DFT results

Ga2RuTi2 (P4/mbm, No. 127) by r²SCAN => maximum ρλ over the transport axes 115 ×10⁻¹⁶ Ω m²
Cu2AgNaF8 (I-4, No. 82) by r²SCAN+U => net spin moment 0.00 Bohr magnetons per atom
PdLaSbO6 (P-31c, No. 163) by r²SCAN => valence-band separation Ev1 − Ev2 0.00 eV
RuSrO3 (Cmcm, No. 63) by r²SCAN => C44 89.8 GPa, C55 78.7 GPa, C66 94.2 GPa
Al6Rh5Ni (Immm, No. 71) by r²SCAN => saturation magnetization 0.036 T, spin polarisation at the Fermi level 1 %
AgAu2Ge (Fm-3m, No. 225) by r²SCAN => reflectivity for light of wavelength 450 nm 69 %, reflectivity for light of wavelength 550 nm 64 %, reflectivity for light of wavelength 633 nm 62 %, reflectivity for light of wavelength 650 nm 62 %
Cr3KTe3 (P63/m, No. 176) by r²SCAN => Bader volume averaged over K sites 22.4 Å³, Bader volume averaged over Cr sites 14.4 Å³, Bader volume averaged over Te sites 42.2 Å³
CdBaRb2P2 (Pmc21, No. 26) by r²SCAN+rVV10 => density-of-states mass of conduction electrons 0.19 m_e, conduction band effective density of states Nc at 300 K 2.1e+18 cm⁻³, CB1–CB2 separation 1.18 eV, mh* 0.68 m_e, valence-band density-of-states effective mass 1.1 m_e, Nv at 300 K 2.7e+19 cm⁻³
Zn3Ag4MgCa2 (P-4m2, No. 115) by r²SCAN => interband imaginary permittivity ε″ at 0.5 eV 96, interband imaginary permittivity ε″ at 0.75 eV 48, interband imaginary permittivity ε″ at 1 eV 33, interband imaginary permittivity ε″ at 1.25 eV 26, interband imaginary permittivity ε″ at 1.5 eV 14, interband imaginary permittivity ε″ at 2 eV 7.4
Hf3CTe (Cmcm) by r²SCAN => tellurium 5p occupation number per atom 4.2, centroid of the occupied Te 5p PDOS (EF = 0) -5.42 eV
PbKAs (P63mc, No. 186) by r²SCAN shifted to the HSE06 gap+SOC => refractive index for 589 nm light polarised normal to the c axis 4.03, refractive index along the c axis at 589 nm 2.87
Na5CrP2O8F2 (P-3, No. 147) by r²SCAN+U => nearest-neighbour P–O distance 1.52 Å, nearest-neighbour Cr–F distance 1.94 Å, nearest-neighbour Na–O distance 2.28 Å, nearest-neighbour Na–F distance 2.32 Å
GdRaSi4N7 (P63mc, No. 186) by HSE06 => theoretical electronic band gap 3.98 eV
Mg2Ni3Ga (P63/mmc) by r²SCAN => wavelength of the dip in reflectivity 430 nm, reflectance at the dip 44 %
V2MnPd8 (C2/m) by r²SCAN => Bader volume averaged over V sites 10.1 Å³, Bader volume averaged over Mn sites 11.0 Å³, Bader volume averaged over Pd sites 16.3 Å³
Bi4GaSr2 (I4/mmm, No. 139) by r²SCAN+rVV10 => gallium 4s occupation number per atom 1.8, centroid of the occupied Ga 4s PDOS (EF = 0) -5.41 eV, gallium 4p occupation number per atom 1.8, bismuth 6s occupation number per atom 1.8, centroid of the occupied Bi 6s PDOS (EF = 0) -10.73 eV, bismuth 6p occupation number per atom 3.6
PuCaRbBr6 (P-31c, No. 163) by r²SCAN+rVV10 => net spin moment 0.56 Bohr magnetons per atom
La8P3OS4 (R-3m, No. 166) by r²SCAN+rVV10 => nearest-neighbour La–O distance 2.80 Å, nearest-neighbour La–P distance 2.91 Å, nearest-neighbour La–S distance 2.94 Å
CoBaP2O7 (P-1, No. 2) by HSE06 => magnitude of the largest Co magnetic moment within atomic spheres 2.60 μ_B
Ba5AlI5 (C2/m) by r²SCAN+rVV10 => Bader volume averaged over Ba sites 32.3 Å³, Bader volume averaged over Al sites 61.9 Å³, Bader volume averaged over I sites 57.4 Å³
SnAg6Te4 (Fmm2, No. 42) by r²SCAN+rVV10 => silver 4d occupation number per atom 9.9, centroid of the occupied Ag 4d PDOS (EF = 0) -4.64 eV, tin 5s occupation number per atom 1.9, centroid of the occupied Sn 5s PDOS (EF = 0) -6.35 eV, tin 5p occupation number per atom 2.0, tellurium 5s occupation number per atom 1.8
AlPd8V2 (C2/m, No. 12) by r²SCAN => electric field gradient Vzz at V 1.60 ×10²¹ V/m², asymmetry parameter of the electric field gradient at V 0.61, V quadrupolar coupling magnitude 2.01 MHz, max. NQR freq. (V) 0.414 MHz, electric field gradient Vzz at Al -1.03 ×10²¹ V/m², asymmetry parameter of the electric field gradient at Al 0.22
InLa2SrN (P4/mmm, No. 123) by r²SCAN+rVV10 => formation energy per atom -0.96 eV/atom
Rb2Al2O9As2 (P-1, No. 2) by r²SCAN => Bader partial charge averaged over Rb sites 0.90 e, Bader partial charge averaged over Al sites 2.58 e, Bader partial charge averaged over As sites 2.85 e, Bader partial charge averaged over O sites -1.41 e
La4Zn3Al (R-3m) by r²SCAN => N_5d(EF) of La in states/(eV·La atom) 1.47, N_4f(EF) of La in states/(eV·La atom) 0.15, N_3d(EF) of Zn in states/(eV·Zn atom) 0.019, N_3p(EF) of Al in states/(eV·Al atom) 0.64
Al2Au8Sc (C2/m, No. 12) by r²SCAN => CIELAB lightness L* 85, redness (a*) -1, CIELAB b* 4, CIELAB chroma C* 4
GaY3S6 (Cmc21, No. 36) by HSE06 => theoretical direct band gap 3.11 eV, theoretical electronic band gap Eg with SOC included 3.09 eV [experimental value: band gap = 2.88 eV (powder, optical absorption edge)]
BaPd2Zn2 (Fddd) by r²SCAN => ħω_p (intraband, unscreened) 3.56 eV, minimum unscreened plasma energy over polarizations 2.63 eV, position of the lowest plasmon resonance 9.28 eV, localized surface plasmon resonance quality factor −ε1/ε2 at 633 nm 0.28, opaque-surface solar absorptance α_sol 43 %, visible light transmittance of a 10 nm film 36 %
Au2Cu5Pd4 (C2/m, No. 12) by r²SCAN => density of states at the Fermi energy 0.34 per eV per atom
Ti4NbRu3 (Pmmm) by r²SCAN => ħω_p (intraband, unscreened) 5.19 eV, minimum unscreened plasma energy over polarizations 4.19 eV, position of the lowest plasmon resonance 11.04 eV, opaque-surface solar absorptance α_sol 39 %, visible light transmittance of a 10 nm film 13 %, width of the photon-energy range with hyperbolic dispersion 0.00 eV
MgAl2P3O12 (Cc, No. 9) by r²SCAN => Bader partial charge averaged over Mg sites 1.78 e, Bader partial charge averaged over Al sites 2.61 e, Bader partial charge averaged over P sites 3.94 e, Bader partial charge averaged over O sites -1.57 e
AuF (P21/m, No. 11) by r²SCAN+rVV10 => bulk-to-shear modulus ratio 2.39, speed of sound (longitudinal) 2.57 km/s, vt 1.33 km/s, mean sound velocity vm 1.49 km/s, ΘD 181 K, minimal lattice thermal conductivity (k_min) 0.49 W/m·K